{"compound": "MnS2 (manganese disulfide)", "space_group": "P63/mmc", "method": "HSE06+D3(BJ)", "calculated bandgap energy [eV]": 0.00, "measured": "MnS2 (Pa-3): band gap 2.0 eV (approximate value quoted from Zhou et al.)"}
{"compound": "Mg4NiPdAl2", "space_group": "P-6m2", "system": "3 + 3 superlattice", "method": "r²SCAN", "volume [A^3/atom]": 17.3}
{"compound": "MgAlB4", "space_group": "P6/mmm", "system": "1/1 superlattice", "method": "LDA", "N(E) within ~0.4 eV of EF [states/eV per atom]": 0.116}
{"compound": "NbVMo2B4", "space_group": "Amm2", "method": "r2SCAN-L", "N(E) within ~0.4 eV of EF [states/eV per atom]": 0.429}